Simulation summary

Compound	Space group	System	Method	Volume [Å^3/atom]	measured
purple plague (AuAl2)	-	-	SevenNet-l3i5 (machine-learned potential)	19	volume 18.00 Å³/atom (diffraction)
CuAlTi2O6	No. 146	under uniaxial strain of -2% in the [1-100] direction	MACE-MPA-0+D3(BJ) (machine-learned potential)	10	-
Ga3Al5As8	P3m1	-1.2% biaxial strain in the (11-20) plane	DFT-r2SCAN	22	-
In2Ga2As3P	No. 156	+2% (10-10) biaxial strain	PET-OMAD-S (machine-learned potential)	25	-